Calculated properties

HSE06 + spin-orbit coupling predicts that GaSb/In0.1875Al0.8125As0.5625Sb0.4375 on GaSb(001) has an electron barrier from the first layer into the second of 0.167 eV, a hole barrier from the first layer into the second of 0.599 eV, a calculated first layer's gap of 0.589 eV and a calculated second layer's gap of 1.36 eV. r2SCAN+rVV10 with HSE06 band edges gives cubic TiCoSb(110) grown on monoclinic ScTaO4(110) a valence offset (film less substrate) of 3.46 eV and a conduction offset (film less substrate) of -0.930 eV. r2SCAN+rVV10 predicts that hexagonal WSe2(0001) deposited on cubic SnTe(111) has a work of separation of 0.268 J/m², a shortest distance across of 3.29 Å and an interface dipole of 0.0115 eV. r2SCAN+rVV10 predicts that ilmenite-type ZnTiO3 in R-3 has a bulk modulus of 200 GPa. r2SCAN+rVV10 gives cubic Fe(110) deposited on hexagonal AgCoO2(10-10) a shortest distance across of 1.87 Å and an interface dipole of -0.0552 eV. r2SCAN+rVV10 gives cubic KMgF3(100) deposited on tetragonal KGa3(112) a work of separation of 0.441 J/m², a shortest distance across of 2.65 Å and an interface dipole of -0.0711 eV. r2SCAN+rVV10 with HSE06 band edges gives cubic BP(110) with a cubic YPd3(110) overlayer (remark: this method failed a lab check: a barrier's change between two metals on one substrate) an electron barrier of 1.35 eV and a hole barrier of 0.600 eV. r2SCAN+rVV10 predicts that Ir(111) on ThO2(110) (remark: this method failed a lab check: a work of adhesion's change between two substrates) has a work of separation of 1.18 J/m², a work of adhesion (at most twice the metal's surface energy) of 1.18 J/m² and a contact angle of 127 degrees. HSE06 + spin-orbit coupling gives the GaAsP (25% P)/AlGaAs (18.75% Al) heterojunction (substrate: GaAs(001)) an electron barrier from the first layer into the second of -0.0128 eV, a hole barrier from the first layer into the second of 0.0405 eV, a calculated first layer's gap of 1.51 eV and a calculated second layer's gap of 1.53 eV. r2SCAN+rVV10 predicts that Fm-3m Ag(100) on I4/mmm Ca4P2O(001) (remark: this method failed a lab check: work of separation) has a work of separation of 1.03 J/m². r2SCAN+rVV10 predicts that hexagonal Zr5Al3C(10-10) deposited on mullite-type Bi2Al4O9(100) (remark: this method failed a lab check: work of separation) has a work of separation of 3.20 J/m². r2SCAN+rVV10 gives cubic Ca(111) deposited on tetragonal Ba2HfS4(001), fit 2 a shortest distance across of 2.82 Å and an interface dipole of 0.919 eV. HSE06 hybrid DFT gives InGaN2 in I-42d a calculated band gap of 1.5 eV. Experimentally, In0.5Ga0.5N (alloy, wurtzite, P63mc) has a band gap of 1.75 eV (film, 295 K, optical absorption). r2SCAN+rVV10 gives C2/m TaAs2(100) on P21/c Ba2Bi2O5(10-1) (remark: this method failed a lab check: work of separation) a work of separation of 1.21 J/m². r2SCAN+rVV10 predicts that cubic LaTe(100) deposited on hexagonal CdS(10-10) has a shortest distance across of 2.90 Å and an interface dipole of -1.53 eV. r2SCAN+rVV10 gives Fm-3m Pt(111) on R-3m RbLaO2(0001) (remark: this method failed a lab check: work of separation) a work of separation of 0.647 J/m².